Calculated properties

According to hybrid DFT (HSE06), SrCuScS3 [Cmcm] has a formation energy of -1.81 eV per atom. At the DFT (r2SCAN) level, a LaZnPO(101) slab [P4/nmm] shows a surface energy of 0.89 J/m². According to r²SCAN+rVV10, Co<sub>2</sub>GeSe [Pmc2<sub>1</sub>] has a density of 8.21 g/cm³, an energy above competing phases of 124 meV/atom, a cohesive energy of 4.29 eV/atom and a states at Fermi level of 0.35 per eV per atom. At the hybrid DFT (HSE06) level, BiMgSbO6 [P-421m] shows a calculated least direct gap of 1.64 eV. At the TASK level, Cu<sub>2</sub>InAlSe<sub>2</sub>S<sub>2</sub> [P1] shows a calculated excess of the least direct gap over the band gap in TASK of 0.00 eV. At the r²SCAN+rVV10 level, Ba<sub>2</sub>SrBeO<sub>4</sub> [P2<sub>1</sub>/c] shows a formation energy of -2.94 eV per atom. At the hybrid DFT (HSE06) level, TlBa2TaO6 [Fm-3m] shows a calculated band gap of 3.95 eV. At the DFT (r2SCAN) level, MnNi3Al4 [R-3m] shows a density of 5.70 g/cm³, an energy above competing phases of 52 meV/atom, a cohesive energy of 4.48 eV/atom and a states at Fermi level of 0.46 per eV per atom. According to hybrid DFT (HSE06), Sr<sub>2</sub>La<sub>2</sub>Mg<sub>2</sub>TaSbO<sub>12</sub> [P1] has a magnetic moment of 0.00 μB per atom. At the r²SCAN+U level, Ni<sub>2</sub>SnO<sub>4</sub> [Fd-3m] (remark: with most of the surface rearranged) shows a mean surface energy of the equilibrium shape of 1.60 J/m², a share of the equilibrium shape on its main form of face of 45 %, a flatness of the equilibrium shape of 1, an elongation of the equilibrium shape of 1, a sphericity of the equilibrium shape of 0.97 and a formation energy of a 5 nm particle of -1.345 eV per atom. At the DFT (r2SCAN) level, KAg<sub>3</sub>Au<sub>2</sub> [P6/mmm] shows a bulk modulus of 68 GPa. At the hybrid DFT (HSE06) level, CuAl<sub>3</sub>TeS<sub>4</sub> [P1] shows a calculated band gap of 3.19 eV. At the derived from HSE06, and from the study of self-trapping (r²SCAN, with the carrier's self-interaction removed), with any spin-orbit correction level, Sr5Ta4O15 [P-3m1] shows a calculated band gap, with any spin-orbit shift, less the depth of the self-trapped electron's level of 3.41 eV. At the DFT (r2SCAN) level, CsSi<sub>21</sub>As<sub>3</sub> [P-31m] shows a density of 2.83 g/cm³, an energy above competing phases of 44 meV/atom, a cohesive energy of 4.35 eV/atom and a states at Fermi level of 0.16 per eV per atom. At the DFT (r2SCAN) level, HfNb<sub>3</sub>Ge<sub>4</sub>Sb<sub>3</sub>Te [P4mm] shows a formation energy of -0.43 eV per atom. At the a calculation of Ce³⁺'s light (r²SCAN+U ΔSCF and a learned potential's force constants) level, BaGd3YSi3O13 [P63] shows a width of each of Ce³⁺'s two emission bands at 300 K of 340 meV.